InGaAlP$_{3}$ (space group P3m1), biaxial ε$_{∥}$ = +1%, (0001) plane
functional: GGA-PBEsol
calculated smallest direct gap: 1.007 eV

CdHgSe$_{2}$ (space group P3m1)
functional: HSE06 hybrid DFT
calculated smallest direct gap: 0.318 eV

MgZnO2 (space group P3m1), -1.5% uniaxial strain along [1-100], other dimensions held
functional: HSE06@PBE
calculated smallest direct gap: 3.487 eV
measured: MgZnO2 (alloy, P63mc): band gap = 4.5 eV (film)

GaAl$_{7}$N$_{8}$ (space group Cmmm)
functional: HSE06@PBE
calculated smallest direct gap: 5.139 eV

Zn$_{2}$STe (space group P3m1), biaxial ε$_{∥}$ = -2.25%, (11$\bar{2}$0) plane
functional: GW (G₀W₀@PBE)
calculated smallest direct gap: 1.084 eV

Hf3ZrS5Se3 (space group Pm), +4.5% uniaxial strain along [100], other dimensions held
functional: HSE06 hybrid DFT
calculated smallest direct gap: 1.308 eV

YAlO3 (space group R-3c)
functional: AM05
calculated smallest direct gap: 5.130 eV

BaSrZr$_{2}$O$_{6}$ (space group Amm2), [001] axis strained uniaxially by +0.5%
functional: GGA-PBEsol
calculated smallest direct gap: 3.469 eV

La$_{2}$LuAl$_{3}$O$_{9}$ (space group Cmmm)
functional: r2SCAN meta-GGA
calculated smallest direct gap: 4.148 eV

GeSn$_{3}$S$_{5}$Se$_{3}$ (space group Pm), biaxial ε$_{∥}$ = +0.8%, (001) plane
functional: PBE0@PBE
calculated smallest direct gap: 1.946 eV

Rb$_{6}$AuCuO$_{2}$ (space group P$\bar{6}$m2), with the lattice vectors of Cs$_{6}$AuCuO$_{2}$
functional: PBE+D3(BJ)
calculated smallest direct gap: 1.054 eV

MgCdSSe (space group Pmm2), ε$_{biax}$ = -3% in the (001) plane, all other strains zero
functional: HSE06 hybrid DFT
calculated smallest direct gap: 2.870 eV